Simulation summary

r²SCAN predicts that K3AgO (Pm-3m, #221) has a calculated band gap of 0.73 eV.
r²SCAN+U gives BaSrCo2O6 (P-6m2) (remark: the magnetic order is undecided) a magnetic moment of 0.20 μ_B/atom.
r²SCAN gives PbMg(CO3)2 (R-3c, #167) a shear modulus of elasticity of 33 GPa and a Young's modulus of 87 GPa.
r²SCAN predicts that TiNiGe (P6_3/mmc, #194) has a formation energy of -0.61 eV/atom.
HSE gives Zr2TiI6 (P2_1/m, #11) a calculated band gap of 0.75 eV.
GGA-PBE gives MgFe2F6 (C2/m, #12) a maximum atomic magnetic moment μ_max of 3.44 Bohr magnetons, a magnetization of 0.00 T and an energy by which FM order is favored over the best competing order of -0.9 meV per magnetic atom.
r²SCAN+D4 gives C6H9PN2 (Cm, #8) a magnetic moment of 0.00 μ_B/atom.
r²SCAN gives Na2ZnF4 (Pbam, #55) an atomic volume of 11.9 Å³/atom.
r²SCAN+rVV10 predicts that Y4BiO4I (P4/mmm, #123) has an atomic volume of 19.5 Å³/atom.
r²SCAN predicts that Re4CoOsIr2 (Amm2) has a maximum atomic magnetic moment μ_max of 0.86 Bohr magnetons, a magnetization of 0.00 T, an absolute spin polarisation at the Fermi level of 0.0 % and an energy by which FM order is favored over the best competing order of -13 meV per magnetic atom.
r²SCAN gives LiBeSbO3 (P-1, #2) a mass per unit volume of 3.76 g/cc and a cohesive energy of the solid of 4.88 eV/atom.
r²SCAN gives YRh2Si2 (I4/mmm) a mass per unit volume of 7.17 g/cc, a signed distance to the hull of all other phases (positive above) of -101 meV per atom, a cohesive energy of the solid of 6.06 eV/atom and a density of states at the Fermi energy of 0.44 per eV per atom.
GGA-PBE gives LiBaVS4 (I222) an atomic volume of 26.0 Å³/atom.
GGA-PBEsol predicts that KNiSe (P6_3/mmc, #194) has a mass per unit volume of 4.31 g/cc and a density of states at the Fermi energy of 0.79 per eV per atom.
GGA-PBEsol predicts that Li17Mg12 (I-43m, #217) has a magnetic moment of 0.00 μ_B/atom.
HSE gives KTiF4 (P2_1/m, #11) (remark: from a coarse k-mesh) a HSE06 mean altermagnetic band splitting of 0.001 eV.
r²SCAN predicts that Ni2In-type dirubidium sulfide has a mass per unit volume of 3.44 g/cc, a signed distance to the hull of all other phases (positive above) of 56 meV per atom and a cohesive energy of the solid of 2.64 eV/atom. In experiments on Rb2S (Fm-3m), the cohesive energy is 192 kcal/mol (298 K). In experiments on Rb2S (cubic, Fm-3m), the density is 2.91 g/cm³ (298 K).
r²SCAN predicts that LaBeB (P6_3/mmc, #194) has a formation energy of 0.03 eV/atom.
r²SCAN predicts that strontium thioindate (Fddd, #70) has a formation energy of -1.29 eV/atom.
r²SCAN gives LiRh (P-6m2) a maximum atomic magnetic moment μ_max of 0.36 Bohr magnetons, a magnetization of 0.00 T, an absolute spin polarisation at the Fermi level of 0.0 % and an energy by which FM order is favored over the best competing order of -3 meV per magnetic atom.
r²SCAN predicts that LiTaTeO6 (P-1, #2) has a formation energy of -2.07 eV/atom.
r²SCAN gives ScMnCo2 (P4/mmm, #123) a formation energy of -0.14 eV/atom.
r²SCAN predicts that La2Ni12Zn2Al3 (R32, #155) has a formation energy of -0.36 eV/atom.
r²SCAN+rVV10 gives Ba2P2PoS5 (P-1, #2) a first-step mass loss due to S release of 15.9 %.
r²SCAN+rVV10 gives Y3RhTe4 (Amm2, #38) a compression modulus of 46 GPa.
r²SCAN+rVV10 gives thallium indium sulfide-II a formation energy of -0.71 eV/atom.
r²SCAN gives YAlSi (Cmcm, #63) an atomic volume of 19.6 Å³/atom. Experimentally, it has a volume of 19.57 Å³/atom (diffraction).
HSE gives RbMn4AsS3 (I4mm, #107) a calculated band gap of 0.40 eV.
r²SCAN predicts that LaCBr (C2/m, #12) has an atomic volume of 26.2 Å³/atom.
HSE predicts that Ni2Co3O8 (R-3m, #166) has a HSE06 band gap of 0.00 eV.
r²SCAN predicts that NbFe6Au2Ge4 (P6/mmm, #191) has a calculated band gap of 0.00 eV.
r²SCAN+rVV10 predicts that Cs2Sn4Se9 (C2, #5) has a calculated band gap of 1.59 eV.